First-principles data

AlInN2 in Pna21, under uniaxial strain of +1% in the [010] direction
functional: MACE-MPA-0 (machine-learned potential)
volume: 13.0 Å³/atom

WC-type niobium mononitride, (0001) in-plane biaxial strain of -0.8%
functional: DFT-PBE
volume: 10.8 Å³/atom
measured: unstrained NbN (P-6m2): volume = 10.44 Å³/atom (diffraction)